formula, space group, case, method, remark, result, observed
ZrSiO4, -, "(001)-oriented film, about 8 Å thick", PBE, -, CBM depth below vacuum 3.21 eV, -
ordered Sn0.875Si0.125, P3m1, -, r2SCAN, -, cell parameter a 4.540 Å; c lattice constant 14.90 Å, -
MoWSTe3, Imm2, -, SCAN, doubtful: it includes the strain energy of another functional's geometry, ΔEf -0.28 eV/atom, -
ordered GaAs0.75P0.25, P-43m, "neutral As vacancy (V_As), 32-atom cell", rSCAN, "doubtful: the moment doesn't fit the electron count, so bands are partly filled on this k-mesh", net spin magnetization integrated over the cell 0.691 μB; maximum local spin moment 0.043 μB, -
PbSO3, P21/m, "Tl substitutional on Pb (Tl_Pb), 1 in 6", PBEsol, -, cell parameter a 4.479 Å; b 5.358 Å; c lattice constant 6.329 Å; average of the 9 shortest interatomic distances from the doping site 2.816 Å; ΔV/V (per-atom volumes) 0.926 %, -
tin platinum selenide (SnPt2Se6), P-3m1, -, PBE+D3(BJ), doubtful: it relaxed to a cell whose proportions differ from the given one's by over 8%, electronic density of states near the Fermi level (within about 0.4 eV) 0.214 states/eV per atom, -
ferroelectric LiNbO3, R3c, "Mn substituting for Li, 25% Mn", PBE, -, cell parameter a 5.235 Å; c lattice constant 14.04 Å; average of the 6 shortest interatomic distances from the doping site 2.211 Å; ΔV/V (per-atom volumes) 1.991 %, -
(110) K6Cl5Br surface, P2/m, 3.9 Å film, PBE, -, CBM depth below vacuum 1.81 eV, -
yttrium phosphide (YP), Fm-3m, "(001) slab, 11.2 Å film", PBE, -, computed band gap 0.00 eV, bulk YP (Fm-3m): band gap 1.0 eV
Cr2F3Cl3, R3, "atomically thin sheet, 1 layer", rev-vdW-DF2, -, maximum local spin moment 2.836 μB, -
strontium gold silicide (SrAuSi3), I4mm, -, PBE, -, cell parameter a 4.450 Å; c lattice constant 9.963 Å; density ρ 6.208 g/cm^3; mean NN distance 2.685 Å; separation of the closest pair of atoms 2.533 Å, "a = 4.409, c = 9.947 Å"
SbSn2, P2, -, PET-OMAD-S (machine-learned potential), -, V/N 27.3 Å³/atom, -